{"compound": "MnGaGe (manganese gallium germanide)", "space_group": "P4/nmm", "system": "spins alternating (100) planes", "method": "r2SCAN", "net magnetic moment μ [μ_B/atom]": 0.00, "observed": "MnGaGe (P4/nmm): saturation moment per atom 0.5533 μB (4.2 K, saturation magnetization)"}
{"compound": "Tl2SeCl4Br2", "space_group": "I4/mmm", "system": "+3% biaxial strain in the (001) plane", "method": "HSE06", "volume per atom [A^3/atom]": 30.8}